Computed values

DFT-PBE predicts that Pb3PSb (P2) (ordered, space group P2) (remark: doubtful: it includes the strain energy of another functional's geometry) has a total energy with respect to the Pmm2-ordered phase of 11.27 meV/atom.
MACE-MPA-0 (machine-learned potential) gives PtRuNb2 (P4/mmm) a lowest zone-centre optic mode frequency (negative when imaginary) of 70.38 cm^-1.
DFT-PBEsol gives NiSi2 (Fm-3m) a density of electronic states g(E) within roughly 0.2 eV on either side of the Fermi level of 0.304 states/eV per atom and an average Fermi velocity of 6.776 10⁵ m/s.
DFT-PBEsol predicts that AlAg2Co (R-3m) has a density of electronic states g(E) within roughly 0.2 eV on either side of the Fermi level of 0.720 states/eV per atom, an average Fermi velocity of 3.572 10⁵ m/s, a spin polarisation of the electronic states near the Fermi level of -56.89 % and a largest local magnetic moment (spin contribution) of 1.779 μ_B.
WC predicts that Ru2PtAgAl (I4mm) has a density of electronic states g(E) within roughly 0.2 eV on either side of the Fermi level of 1.165 states/eV per atom.
Buckingham (force field) predicts that fluorite TiO2 has a V/N of 9 Å³/atom. Experiment gives TiO2 (P42/mnm) a volume of 10.41 Å³/atom (diffraction).
DFT-r2SCAN gives PdPtTeSe3 (Pc) a density of electronic states g(E) within roughly 0.4 eV on either side of the Fermi level of 0.238 states/eV per atom.
revPBE predicts that TiHfN2F2 (P-4m2) (remark: doubtful) has a m_h* (harmonic average over directions) of 1.147 mₑ.